DFT results

moschelite (HgI) (I4/mmm) (at 2 GPa) was studied in PBE0@PBE, where its calculated band gap equals 2.2 eV. In experiments on HgI (I4/mmm), the band gap is 2.37 eV (at 300 K, by optical absorption, on a single crystal).
Within PBE, Al$_{2}$ZnP$_{2}$I$_{2}$ (No. 5) (-1% (001) biaxial strain) is found to have a hole mass (harmonic mean over directions) of 0.730 m_e, an energy relative to the unstrained cell of 1.407 meV/atom and a mean in-plane stress, positive in tension of -0.769 GPa.
Within PBE, Ta$_{2}$LuYO$_{8}$ (No. 3) (uniaxial strain ∥ [100]: -3%) is found to have an energy relative to the unstrained cell of 4.197 meV/atom and a uniaxial stress, positive in tension of -3.720 GPa.
VTaZrSi$_{6}$ (No. 3) (uniaxially strained by +1.5% along [010], zero transverse strain) was studied in PET-MAD-S 1.6 (machine-learned potential), where its energy relative to the unstrained cell equals 3.626 meV/atom and its uniaxial stress, positive in tension equals 5.290 GPa.
NiCo$_{2}$Mo$_{2}$Si$_{4}$ (No. 156) was studied in MS2, where its density of states within about 0.2 eV of the Fermi level equals 0.467 states/eV per atom.
Within PBEsol, AlFe$_{2}$Mo (No. 225) is found to have a volume of 12 Å³ per atom.
TiO$_{2}$ (No. 136) (in the unit cell of SnO$_{2}$) was studied in PBEsol, where its hole mass (harmonic mean over directions) equals 2.149 m_e. Experiment gives unstrained TiO2 (anatase, I41/amd) a hole mass of 0.8 m_e (298 K).
Within r²SCAN+D3(BJ)-ATM, MgCl$_{2}$ (No. 58) is found to have a calculated smallest direct gap of 5.866 eV. Experiment gives MgCl2 (R-3m) a band gap of 9.2 eV.
Within HSE06, TaFeO$_{2}$Se$_{2}$ (No. 10) is found to have a calculated band gap of 0.0 eV.
Within PBE, AlScO3 (P3m1) is found to have a mean electron mass of 0.46 electron masses.
Within SevenNet-0 (machine-learned potential), Pb2HfZrO6 (Pmm2) is found to have a lowest optical phonon at the zone centre (negative if imaginary) of -51.71 cm⁻¹.
In2AlP2Sb (Imm2) was studied in PBEsol, where its volume equals 26 Å³ per atom.